Calculations on trigonal MnSnCl₆ (P312) with DFT-HSE06 (remark: not the ground state) yield a magnetic moment of 0.6 μB/atom.
Calculations on tetragonal Rh₃Zn₂In (P4/mmm) with SevenNet-0 (machine-learned potential) yield a shear modulus (Hill average) of 44.12 GPa, a Young's modulus (Hill average) of 121.8 GPa, an elastic constant C11 of 189.0 GPa, an elastic constant C12 of 149.3 GPa, an elastic constant C13 of 159.7 GPa and an elastic constant C33 of 221.1 GPa.
With SevenNet-0 (machine-learned potential), we obtain for tetragonal CuFeS₂ (I-4) (ε_[001] = +4.5%, uniaxial) an energy relative to the unstrained cell of 3.386 meV/atom and a uniaxial stress, positive in tension of 1.401 GPa.
Calculations on Sr2ZrRuO6 (Fm-3m) with r²SCAN+rVV10 yield a volume of 13 Å³/atom.
Calculations on Pb2MgZnSe4 (Pm) with MS2 yield a calculated band gap of 1.6 eV.
With vdW-DF-C09, we obtain for hexagonal Zr₃Co₂Ga₃ (P-62m) (shear strain of +6.75% between the [1-100] and [0001] directions) a density of states within about 0.2 eV of the Fermi level of 0.583 states/eV per atom.
Calculations on Ru2NiPdSi2 (P4/mmm) with DFT-r2SCAN yield a bulk modulus of 218 GPa.
Calculations on tetragonal SiNbO₄ (I-4m2) with SevenNet-l3i5 (machine-learned potential) yield a lowest optical phonon at the zone centre (negative if imaginary) of -113.7 cm⁻¹.
Calculations on tetragonal LaLiIn₅ (P4/mmm) with DFT-r2SCAN yield a density of 6.706 g/cm³, a mean distance to the nearest neighbour of 2.989 Å, a lattice constant a of 4.826 Å, a lattice constant c of 7.655 Å and a mean distance from the Li site to its 8 nearest neighbours of 2.846 Å.
Calculations on V2Mn3CoSi2 (R3m) with DFT-HSE06 (remark: doubtful) yield a calculated smallest direct gap of 1.017 eV.
With TM, we obtain for tetragonal Ta₅Se₄ (I4/m) a density of states within about 0.2 eV of the Fermi level of 0.499 states/eV per atom.
Calculations on tetragonal V₅Mn₃ (P4/mmm) with PET-OMat-S (machine-learned potential) yield a lowest optical phonon at the zone centre (negative if imaginary) of 97.72 cm⁻¹.
With DFT-r2SCAN, we obtain for monoclinic BaCa₂Ag₃O₆ (C2/m) a volume of 15 Å³/atom.
Calculations on CrGa (Pm-3m) with WC yield a magnetic moment of 0.0 μB/atom.
With DFT-PBEsol, we obtain for trigonal CaZn₇O₈ (P3m1) a formation energy of -1.7 eV/atom.
Experiment gives CrRhAs (P-62m) an ordered moment of 2.21 μB (for Cr, 3.5 K, neutron powder diffraction). With DFT (LDA), we obtain for hexagonal CrRhAs (P-62m) (collinear up-up-down state) a density of states within about 0.2 eV of the Fermi level of 0.894 states/eV per atom, a spin polarisation near the Fermi level of 3.13 % and a largest spin moment on one atom of 2.627 μB.
With DFT-r2SCAN, we obtain for orthorhombic ordered MnSe₀.₅Te₀.₅ (Pmmn) ((001) plane strained biaxially by +3%, remaining dimensions unchanged) (remark: not the ground state) a magnetic moment of 2.5 μB/atom.
With DFT-r2SCAN, we obtain for tetragonal Cs₂GeCl₅Br (I4mm) (remark: doubtful) a hole mass (harmonic mean over directions) of 1.545 m_e.
Calculations on monoclinic Mn₃FePb₂F₁₂ (C2) with LDA+U yield an electron effective mass of 0.62 m_e.
Calculations on COSe (R3m) (+4.5% biaxial strain in the (10-10) plane, other dimensions held) with HSE06+D3 yield a mean distance to the nearest neighbour of 1.340 Å, a shortest distance from C to its first shell of neighbours of 1.158 Å and a longest distance from C to its first shell of neighbours of 1.158 Å.
With SevenNet-0 (machine-learned potential), we obtain for orthorhombic Mo₄Ni (Fmmm) (remark: without LO-TO splitting) a highest zone-center phonon of 223 cm-1.
With DFT-PBEsol, we obtain for cubic HfRuRhIn (P-43m) (-1.5% isotropic strain within the (111) plane) a volume of 16 Å³/atom.
Calculations on Al6N2P3As (P3m1) with DFT-HSE06 (remark: doubtful: it includes the strain energy of another functional's geometry) yield a formation energy of -0.6 eV/atom.
Calculations on rhombohedral MgHfO₃ (R-3) with DFT-PBEsol yield a formation energy of -3.3 eV/atom.
With DFT-r2SCAN, we obtain for trigonal BaCrV₂O₈ (P-3m1) a density of 3.829 g/cm³, a mean distance to the nearest neighbour of 1.808 Å, a lattice constant a of 5.454 Å, a lattice constant c of 7.057 Å and a mean distance from the Cr site to its 6 nearest neighbours of 1.886 Å.
Calculations on Nb3VTe8 (P-6m2) with r²SCAN+D3(BJ) yield a bulk modulus of 36 GPa.
Calculations on orthorhombic ordered InTe₀.₅Se₀.₅ (Fmmm) (-2.25% isotropic strain within the (010) plane) with DFT-r2SCAN yield a longest distance from Se to its first shell of neighbours of 2.618 Å and a strain normal to the (010) plane of 1.765 %.
With HSE06+D3(BJ), we obtain for C14H20CuF12N2O2 (P2/c) (at 1.5 GPa) a largest spin moment on one atom of 0.661 μB.
With DFT-r2SCAN, we obtain for tetragonal NpPd₂Si₂ (I4/mmm) a density of states within about 0.4 eV of the Fermi level of 0.791 states/eV per atom and a largest spin moment on one atom of 3.669 μB.
With DFT-PBEsol, we obtain for trigonal Cd₂MgSSe₂ (P-3m1) a formation energy of -0.7 eV/atom.
With SOGGA, we obtain for tetragonal Ca₅Au₄Mg (P4/mmm) (ε_[001] = +1.2%, uniaxial) a volume of 24 Å³/atom.
When CaTi2O4 (Cmcm) is measured, a = 3.136, b = 9.727, c = 9.976 Å (diffraction, on the paper's own axes). With DFT-r2SCAN, we obtain for orthorhombic CaTi₂O₄ (Cmcm) (-0.5% isotropic strain within the (001) plane) a lattice constant a of 3.065 Å, a lattice constant b of 9.678 Å, a lattice constant c of 10.09 Å, a density of 4.433 g/cm³, a mean distance to the nearest neighbour of 2.047 Å and a shortest distance from Ti to its first shell of neighbours of 1.967 Å.